Simulation summary

| Compound | Symmetry | System | Functional | Remark | Result | observed |
|---|---|---|---|---|---|---|
| CoNi3Ge2Si2 | P4mm | -0.8% uniaxial strain along [001] | DFT-PBEsol | - | atomic volume 11.9 Å³/atom | - |
| SnSi7 | P-43m | - | MACE-MPA-0 (machine-learned potential) | without LO-TO splitting | highest optical phonon frequency at Γ 418 cm^-1 | - |
| ordered Ge0.125Si0.875 | Pm | - | DFT (r2SCAN) | - | shortest Ge–X distance (X in the first shell) 2.382 Å; distance from Ge to its farthest first-shell neighbor 2.409 Å | - |
| ordered InP0.2As0.4Sb0.4 | R3m | - | PET-OMat-S (machine-learned potential) | without LO-TO splitting | highest optical phonon frequency at Γ 279 cm^-1 | - |
| ordered Cd0.5Zn0.5Se | P3m1 | - | PBE+SOC | - | calculated lowest direct band-gap energy E_dir 0.828 eV | Cd0.5Zn0.5Se (alloy, F-43m): band gap = 2.1 eV (experimental value quoted from Adachi's 2009 compilation) |
| rutile O2Ti | - | - | WC | - | calculated lowest direct band-gap energy E_dir 1.790 eV | smallest direct gap = 3.2 eV (rutile) |
| ordered Hg0.5Zn0.5S0.5Te0.5 | Pmm2 | +0.8% equibiaxial strain in (001) | Stillinger-Weber (force field) | - | strain energy 0.744 meV/atom; half-trace of the in-plane stress tensor (compression negative) 0.575 GPa | - |
| LaO3V | R-3c | [11-20]–[1-100] shear strain: +4.5% | DFT-PBEsol | - | density of states within about 0.2 eV of the Fermi energy 0.561 states/eV per atom; spin polarization near the Fermi level 93.37 %; largest local spin magnetic moment μ_spin 1.712 μB | unstrained LaO3V (Pnma): ordered moment = 1.3 μB (for V, roughly, by neutron scattering) |
| O4VW | Cmmm | ferromagnetic order | vdW-DF2 | - | formation energy from the elements -2.53 eV/atom | - |
| HfNbO8Si2 | I-4 | - | DFT-PBEsol | - | atomic volume 9.5 Å³/atom | - |
| AuGe2Ir | Pmn21 | - | DFT-PBE | - | formation energy from the elements -0.09 eV/atom | - |
| GeSb2Se2Te2 | - | two-dimensional crystal, in-plane ε_xx = ε_yy = +3.6% | HSE06@PBE | doubtful: the step to a band edge, which was taken from another method's bands, may not hold here | E_vac − E_CBM 5.70 eV | - |